DFT results

compound & space group & case & lab value & functional & result \\
\hline
monoclinic LiMnNiF6 & C2/c, #15 & - & - & PBE+U & maximum local spin moment 3.870 μB \\
HfWO5 & Pmm2 & - & - & r2SCAN & V/N 14.1 Å^3/atom \\
rutile NbO2 & P42/mnm & - & NbO2 (I41/a): volume 11.72 Å³/atom (diffraction) & SevenNet-0 (machine-learned potential) & V/N 12.2 Å^3/atom \\
orthorhombic LaYTe6 & Amm2, #38 & - & - & PBE+D3(BJ) & lattice parameter along the a axis 4.329 Å; lattice parameter b 4.327 Å; c lattice constant 25.67 Å; mass density 6.860 g/cm³; mean NN distance 3.128 Å; minimum first-shell distance around Te 3.061 Å \\
tetragonal LaTiO3 (lanthanum titanium trioxide) & I4/mcm, #140 & - & - & r2SCAN & DOS at EF 0.490 states/eV per atom \\
CaF2-type platinum dialuminide & - & - & - & PBEsol & density of states within about 0.2 eV of the Fermi energy 0.393 states/eV per atom; Fermi velocity averaged over the Fermi surface 9.889 10⁵ m/s \\
trigonal ScInTe3 & P3m1, #156 & - & - & PBEsol & calculated bandgap 0.32 eV \\
orthorhombic GaAl2BN4 & Pmm2, #25 & at 2 GPa & - & rev-vdW-DF2 & electron effective mass 0.33 m_0 \\
trigonal InAlAsBi & P3m1, #156 & - & - & PET-MAD-S 1.6 (machine-learned potential) & arithmetic mean of the Voigt and Reuss shear moduli 23.40 GPa; Hill Young's modulus EH 60.68 GPa; C11 84.67 GPa; C12 37.21 GPa; C13 24.75 GPa; C33 104.7 GPa \\
cubic ZrCu2Al & Fm-3m, #225 & lattice fixed to that of ZrCu2Cd & - & PBE+SOC & calculated bandgap 0.00 eV \\
cubic V4Ir7Si6 & Im-3m, #229 & - & - & PBE & lattice parameter along the a axis 7.871 Å \\
Si2CGe & P-4m2 & +1% uniaxial strain along [110] & - & LAK & strain energy Es 0.913 meV per atom; axial stress under uniaxial loading (tensile positive) 2.007 GPa \\